formula	space group	case	functional	result	expt.
delafossite CuAlO2	R-3m	+1.5% biaxial strain in the (10-10) plane	HSE06 hybrid DFT	computed band gap 3.29 eV	-
SnO2	C2/m, monoclinic	-	rigid-ion Morse (force field)	volume 12.6 Å³/atom	SnO2 (P42/mnm): volume = 11.91 Å³/atom (diffraction)